First-principles data

Co3Se4O10Cl2 (space group C2/m) / DFT (PBEsol) (remark: doubtful) / calculated largest gap near EF 0.636 eV
γ-Ni2SiO4 / HISS / calculated largest gap near EF 5.877 eV / calculated energy separation between the highest filled and lowest empty states 5.877 eV / largest atomic spin magnetic moment 1.765 μ_B [expt.: Ni2SiO4 (Pnma): ordered moment 2.08 μB (for Ni, the larger of two sites' moments, at 2 K, by neutron diffraction, on a powder)]
Ga3TeSeS, aluminum on the gallium site (AlGa) (next to 1 Ga, 1 S and 2 Te) in a sheet, 5.56% Al doping / HSE06 hybrid DFT / calculated largest gap near EF 2.284 eV / calculated energy separation between the highest filled and lowest empty states 2.284 eV
FrTl2F7 (space group Cmmm), neutral H interstitial, 30-atom cell / r2SCAN meta-GGA / calculated largest gap near EF 1.431 eV / calculated energy separation between the highest filled and lowest empty states 1.431 eV
MgHfTi2O7 (space group C2), neutral titanium monovacancy (VTi), supercell of 33 atoms / DD-r²SCANH / calculated largest gap near EF 3.765 eV / calculated energy separation between the highest filled and lowest empty states 3.765 eV / net spin magnetization integrated over the cell 4 μ_B / largest atomic spin magnetic moment 0.900 μ_B
BaNiO3 (space group P6_3mc), lead on the nickel site (PbNi), 1 out of 6 / PBE0 / calculated largest gap near EF 3.882 eV / calculated energy separation between the highest filled and lowest empty states 3.882 eV
Ba2SiSe5 (space group Cm) / TASK / calculated largest gap near EF 1.784 eV / calculated energy separation between the highest filled and lowest empty states 1.784 eV
ordered SnS1.5Se0.25Te0.25 (space group Cm), indium on the tin site (InSn) (next to 5 S and 1 Te), 1 out of 8 / DD-RSH-CAM / calculated largest gap near EF 0.254 eV / calculated energy separation between the highest filled and lowest empty states 0.000 eV / net spin magnetization integrated over the cell 1 μ_B / largest atomic spin magnetic moment 0.490 μ_B
ScInSe2 (space group R-3m), neutral indium-on-scandium antisite defect (InSc), supercell of 28 atoms / HSE06 hybrid DFT / calculated largest gap near EF 0.323 eV / calculated energy separation between the highest filled and lowest empty states 0.323 eV
ordered Mg0.125Cd0.25Zn0.625O (space group Pm), neutral oxygen self-interstitial (O_i), supercell of 32 atoms / DD-r²SCANH / calculated largest gap near EF 2.736 eV / calculated energy separation between the highest filled and lowest empty states 2.736 eV
NbOI3 (space group C2) / mBEEF / calculated largest gap near EF 1.102 eV / calculated energy separation between the highest filled and lowest empty states 1.102 eV
SrTl2SnCl6 (space group R3), Pb substituting for Tl (site 2 of 2), 1 in 8 / M08-HX (remark: doubtful) / calculated largest gap near EF 3.523 eV
ordered CuIn0.5Ga0.5S2 (space group I-42m), silver on the copper site (AgCu), 25% Ag doping / GW (G0W0 from r²SCAN) / calculated largest gap near EF 0.885 eV / calculated energy separation between the highest filled and lowest empty states 0.885 eV
Cd3S2Se (space group R3), arsenic on the selenium site (AsSe) (site 2 of 2), 1 out of 4 / HSE06 hybrid DFT / calculated largest gap near EF 1.413 eV / calculated energy separation between the highest filled and lowest empty states 0.000 eV
BaSiO3 (space group R-3m) / r²SCANh / calculated largest gap near EF 5.347 eV / calculated energy separation between the highest filled and lowest empty states 5.347 eV
ordered Mg1.5Cd0.5SnO4 (space group C2/m) / HISS / calculated largest gap near EF 3.980 eV / calculated energy separation between the highest filled and lowest empty states 3.980 eV
ordered Mg0.2Cd0.8Se0.4Te0.6 (space group Cm), neutral selenium-on-tellurium antisite defect (SeTe) (next to 3 Cd and 1 Mg), supercell of 30 atoms / HSE06 hybrid DFT / calculated largest gap near EF 1.577 eV / calculated energy separation between the highest filled and lowest empty states 1.577 eV
Cd4Hg2Se5Te (space group Cm) / HISS+SOC / calculated largest gap near EF 0.930 eV / calculated energy separation between the highest filled and lowest empty states 0.930 eV
CdZnSeTe (space group I212121) / HSE06 hybrid DFT / calculated largest gap near EF 1.595 eV / calculated energy separation between the highest filled and lowest empty states 1.595 eV
In3Ga3PAs5 (space group Cm), germanium on the gallium site (GeGa) (site 2 of 3), 16.7% Ge doping / HSE06 hybrid DFT / calculated largest gap near EF 0.282 eV / calculated energy separation between the highest filled and lowest empty states 0.000 eV
InGa5Sb6 (space group R3), neutral Ga interstitial, 24-atom cell / HSE06 hybrid DFT / calculated largest gap near EF 0.525 eV / calculated energy separation between the highest filled and lowest empty states 0.000 eV
Ta3TeI7 (space group P63mc) / MS0 / calculated largest gap near EF 0.617 eV / calculated energy separation between the highest filled and lowest empty states 0.617 eV
Y4Sc2O9 (space group C2/m) / N12 / calculated largest gap near EF 3.943 eV / calculated energy separation between the highest filled and lowest empty states 3.943 eV
ordered Mg0.4Hg0.2Zn0.4S (space group Cm), neutral sulfur monovacancy (VS) (next to 3 Mg and 1 Zn), supercell of 30 atoms / N12 / calculated largest gap near EF 1.451 eV / calculated energy separation between the highest filled and lowest empty states 1.451 eV
orthorhombic InS (space group Pnnm) / GW (G0W0 from PBE) (remark: doubtful: the k-points may have missed a band edge, or a crossing of bands) / calculated largest gap near EF 1.780 eV / calculated energy separation between the highest filled and lowest empty states 1.780 eV [expt.: band gap 1.9 eV (single crystal, 300 K, optical measurements)]
Pb3CdSn2S6 (space group P-1), neutral Cd-on-Sn antisite, 36-atom cell / HSE06 hybrid DFT / calculated largest gap near EF 0.819 eV / calculated energy separation between the highest filled and lowest empty states 0.819 eV
BaCaCdAs2 (space group Cmc2_1) / HSE06 hybrid DFT / calculated largest gap near EF 1.344 eV / calculated energy separation between the highest filled and lowest empty states 1.344 eV
K4Na2AsBi (space group P-6m2) / HSEsol / calculated largest gap near EF 0.418 eV / calculated energy separation between the highest filled and lowest empty states 0.418 eV
Bi2 K1 Nb1 O6 (space group C2/c), substitutional Rb impurity at the K site, 1 in 4 / OFR2 / calculated largest gap near EF 2.197 eV / calculated energy separation between the highest filled and lowest empty states 2.197 eV
Sc2Bi3SbTe9 (space group Cm), zirconium on the bismuth site (ZrBi) (site 1 of 3), 11.1% Zr doping / r²SCAN+D3(BJ) / calculated largest gap near EF 0.693 eV / calculated energy separation between the highest filled and lowest empty states 0.366 eV
Cd6ZnS7 (space group I-4m2) / DD-r²SCANH / calculated largest gap near EF 2.703 eV / calculated energy separation between the highest filled and lowest empty states 2.703 eV
In5GaAs3Sb3 (space group Cm), neutral As vacancy (site 1 of 3), 36-atom cell / HSE06 hybrid DFT / calculated largest gap near EF 0.261 eV / calculated energy separation between the highest filled and lowest empty states 0.000 eV